Computed values

Formula & Symmetry & experiment & Method & Cell volume per atom [Å3/atom] \\
\hline
PdF4 & I41md & PdF4 (Fdd2): volume 12.57 Å³/atom (diffraction) & GGA-PBEsol & 12.8 \\
TiZrBa$_{2}$O$_{6}$ & Fm$\bar{3}$m & - & WC & 13.5 \\
InAgCs$_{2}$BrCl$_{5}$ & I4mm & - & GGA-PBEsol & 28.7 \\
Nb$_{2}$Ta$_{2}$AsP$_{3}$ & Cm & - & r²SCAN & 16.2 \\